Simulation summary

Crystal & Symmetry & System & Theory & Bulk modulus B [GPa] & lab value \\
\hline
CaLa2O4 & Fd-3m & - & MACE-MPA-0+D3(BJ) (machine-learned potential) & 90 & - \\
indium monoantimonide & P63/mmc & with the lattice vectors of InAs & DFT (r2SCAN) & 131 & unstrained InSb (phase not stated): bulk modulus 46.9 GPa (298 K, cubic, from single-crystal elastic constants) \\
silver indium ditelluride & Amm2 & - & SevenNet-l3i5 (machine-learned potential) & 34 & AgInTe2 (I-42d): bulk modulus 34.01 GPa (powder) \\
In3Al2P3Sb2 & Imm2 & - & PET-OMat-S (machine-learned potential) & 54 & - \\